First-principles data

GFN1-xTB (tight binding) predicts that orthorhombic InGa$_{2}$PAs$_{2}$ (#44) has a V/N of 24 Å^3/atom.
PBEsol gives monoclinic AgBi$_{2}$ (#11) a V/N of 28 Å^3/atom.
r²SCAN predicts that HgZnSSe (Pmm2) has a V/N of 24 Å^3/atom.
LDA gives cubic CuO (copper monoxide) (#225) a V/N of 9 Å^3/atom. In the lab, CuO (C2/c) shows a volume of 10.11 Å³/atom (diffraction).
PBE+U gives Sr4CoNbO8 (Cmmm) a V/N of 14 Å^3/atom.
PET-OMAD-S (machine-learned potential) gives rhombohedral BiSbSe$_{3}$ (#160) a V/N of 26 Å^3/atom.
PET-OMat-S (machine-learned potential) gives trigonal Fe$_{3}$CoPt$_{2}$ (#156) a V/N of 13 Å^3/atom.
GFN1-xTB (tight binding) gives orthorhombic SnSi$_{3}$Ge$_{4}$ (#38) (uniaxially strained by -1.2% along [010]) a V/N of 24 Å^3/atom.